First-principles data

Task: estimate the rVV10 result for SiSe2 (space group P6_3mc) (remark: without LO-TO splitting).
Answer: top optical phonon 443 cm⁻¹
In the lab, SiSe2 (bulk chain structure of edge-sharing tetrahedra, Ibam) shows a highest zone-centre phonon of 515 cm⁻¹ (Raman).

Q: What does SG4 give for SrSiO3 (space group Pm-3m) (remark: without LO-TO splitting)?
A: The top optical phonon is 622 cm⁻¹.

Task: estimate the vdW-DF2 result for Li2TiF6 (space group Fm-3m) (remark: without LO-TO splitting).
Answer: top optical phonon 611 cm⁻¹

Q: What does CHGNet 0.3.0 (machine-learned potential) give for cubic LaFeO3 (space group Pm-3m) (remark: without LO-TO splitting)?
A: The top optical phonon is 528 cm⁻¹.
When LaFeO3 (Pnma) is measured, the highest zone-centre phonon is 641.9 cm⁻¹ (powder, 80 K, Raman).